Simulation summary

DFT (r2SCAN) predicts that La3CuSnSe7 (P63) (-2.4% biaxial strain in the (0001) plane) has a volume per atom of 27 Å3/atom.
Experiment gives CuInS2 (I-42d) a band gap of 1.5 eV (optical absorption and thermoreflectance). WC predicts that CuAu-ordered copper indium sulfide (remark: doubtful: the gap is so narrow that the bands may be crossed or inverted) has a calculated electronic band gap of 0.1 eV.
DFT (PBEsol) gives NbPtGe (P63mc) (on the lattice of ZrPtGe) an electronic density of states near the Fermi level (within about 0.2 eV) of 1.077 states/eV per atom, an orientationally averaged unscreened plasma frequency of 2.769 eV, an unscreened plasma energy in the basal plane of 2.133 eV, a c-axis Drude plasma frequency of 3.729 eV, a bulk resistivity × MFP, directional mean of 14.53 10⁻¹⁶ Ω m² and an ab-plane ρ × λ of 21.08 10⁻¹⁶ Ω m².
DFT (r2SCAN) predicts that Zr4GaSi (I422) has an electronic density of states near the Fermi level (within about 0.2 eV) of 0.703 states/eV per atom.
DFT (PBEsol) gives cubic perovskite rubidium tantalate (remark: without LO-TO splitting) a top zone-centre optical mode of 484 cm^-1.
r²SCAN+D3(BJ) gives BaCa (Cmmm) (on the lattice of BaSr) an electronic density of states near the Fermi level (within about 0.2 eV) of 1.370 states/eV per atom, an average band velocity magnitude at EF of 2.622 10⁵ m/s, an orientationally averaged unscreened plasma frequency of 2.314 eV and a bulk resistivity × MFP, directional mean of 30.57 10⁻¹⁶ Ω m².
DFT (PBEsol) gives InGaN2 (P-4m2) a volume per atom of 13 Å3/atom.
DFT (PBEsol) predicts that Dy2AsO2 (I4/mmm) (on the lattice of Sc2AsO2) has an average nearest-neighbour interatomic distance of 2.323 Å and an average distance from the Dy site to its 4 nearest neighbors of 2.139 Å.
vdW-DF3-opt1 gives Ba4SnGeSeS7 (P1) a harmonic mean of the directional hole effective masses of 0.493 mₑ.
SevenNet-l3i5 (machine-learned potential) gives Mg2Sc2Si2O (I4/mmm) (remark: without LO-TO splitting) a top zone-centre optical mode of 362 cm^-1.
DFT (PBEsol) predicts that Li2Be2PAs (P-6m2) has a bulk modulus B of 55 GPa.
hybrid DFT (HSE06) gives YZrSb (P4/nmm) a volume per atom of 25 Å3/atom.
DFT (PBEsol) predicts that RhLiCu4 (F-43m) has an intrinsic resistivity at 300 K of 18 μΩ cm.
DFT (r2SCAN) gives KPt2As2 (I4/mmm) (on the lattice of KCo2As2) a frequency of the lowest Γ-point optical mode (negative values denote imaginary frequencies) of 47.39 cm^-1.
DFT (r2SCAN) predicts that LaPdSi (I41md) (+1.5% uniaxial strain along [110]) has a mean transverse strain ε_trans of -0.489 %.
hybrid DFT (HSE06) gives CaVZnF6 (P312) a volume per atom of 13 Å3/atom.
SevenNet-l3i5 (machine-learned potential) gives Nb3CoIr2Al6 (Cmmm) (remark: doubtful: it relaxed to a cell whose proportions differ from the given one's by over 8%) a max. Γ phonon freq. (computed cell) of 371.4 cm^-1.
MACE-MPA-0 (machine-learned potential) gives In3Al2P2Bi3 (R3m) (on the lattice of In3Al2P2Sb3) (remark: without LO-TO splitting) a top zone-centre optical mode of 332 cm^-1.
MACE-MPA-0 (machine-learned potential) gives CsGeSbBr6 (P312) (remark: without LO-TO splitting) a top zone-centre optical mode of 195 cm^-1.
DFT (r2SCAN) gives Ca2La2Rh (P4/mmm) (remark: doubtful) a c-axis resistivity–mean free path product of 24.79 10⁻¹⁶ Ω m².
DFT (PBEsol) gives GaAl2PSb2 (P3m1) (+1.2% biaxial strain in the (0001) plane) an energy difference ΔE with respect to the unstrained lattice of 2.666 meV atom⁻¹ and a mean in-plane normal stress in the tension-positive convention of 1.370 GPa.
DFT (PBEsol) gives SnGe2 (P-3m1) (-0.5% biaxial strain in the (0001) plane) an electronic density of states near the Fermi level (within about 0.2 eV) of 0.057 states/eV per atom, an energy difference ΔE with respect to the unstrained lattice of 0.519 meV atom⁻¹ and a mean in-plane normal stress in the tension-positive convention of -0.646 GPa.
r²SCAN+SOC predicts that ScNb2Mo (Immm) has an electronic density of states near the Fermi level (within about 0.2 eV) of 1.236 states/eV per atom and an average band velocity magnitude at EF of 3.548 10⁵ m/s.
DFT (r2SCAN) predicts that CdGdNiGe2 (F222) has an electronic density of states near the Fermi level (within about 0.4 eV) of 0.290 states/eV per atom, a spin polarisation near the Fermi level of -0.66 %, a max. Γ phonon freq. (computed cell) of 270.1 cm^-1 and a maximum site-projected spin moment of 7.146 Bohr magnetons.